Simulation summary

Crystal & Symmetry & System & experimental value & Method & Volume per atom [Å³ per atom] \\
\hline
Tb$_3$Al & #221 & +2% uniaxial strain along [111] & - & DFT (PBE) & 27.0 \\
BaCu & P63/mmc & +3.6% biaxial strain in the (11-20) plane & - & DFT (PBE) & 38.5 \\
TiSn$_2$Se$_6$ & #164 & - & - & PBE+D3(BJ) & 23.9 \\
SnGe & #186 & - & - & r2SCAN meta-GGA & 28.7 \\
α-LiGaO$_2$ & - & - & LiGaO2 (Pna21): volume 10.75 Å³/atom (diffraction) & PBEsol+D3(BJ) & 8.8 \\
Pd$_4$Au$_3$Ag & #12 & +3% biaxial strain in the (100) plane & - & EAM (force field) & 16.1 \\
Pb$_2$ZrTiO$_6$ & #8 & - & - & DFT (PBEsol) & 13.6 \\
InGaS3 & R-3 & +1.5% uniaxial strain along [0001] & - & DFT (PBE) & 20.9 \\